Simulation summary

Compound & Space group & Case & experiment & Functional & Remark & Volume [Å³ per atom] \\
\hline
Pb3HfNb2O9 & #65 & - & - & MACE-MPA-0 (machine-learned potential) & - & 14 \\
IrWO5 & Amm2 & -1.6% biaxial strain in the (001) plane & - & DFT-PBEsol & - & 13 \\
CuPt-ordered InP0.5As0.5 & #160 & at 1 GPa & - & DFT-PBE & - & 27 \\
La2FeAlO6 & #148 & -0.75% biaxial strain in the (0001) plane & - & CHGNet 0.3.0 (machine-learned potential) & not the ground state & 12 \\
LaIrSi3 & #107 & -1.5% biaxial strain in the (110) plane & unstrained LaIrSi3 (I4mm): volume = 18.04 Å³/atom (diffraction) & AM05 & - & 17 \\
ordered Cd0.5Zn0.5Te & #160 & - & - & PBE+D3(BJ) & - & 31 \\
ordered In0.5Ga0.25Al0.25As & #25 & -1.6% biaxial strain in the (100) plane & - & PBE+D4 & - & 25 \\
SrHfP2 & R-3m & - & - & revPBE & - & 23 \\
YAuAl & #216 & - & - & DFT-PBEsol & - & 23 \\
ordered In0.5Al0.5N & #8 & -3% uniaxial strain along [100] & - & RPBE & - & 13 \\
zinc-blende ZnSe & - & - & volume = 22.55 Å³/atom (diffraction) & DFT-r2SCAN & - & 23 \\
Nd2NiO4 & #139 & - & volume = 12.96 Å³/atom (diffraction) & SevenNet-l3i5 (machine-learned potential) & not the ground state & 13 \\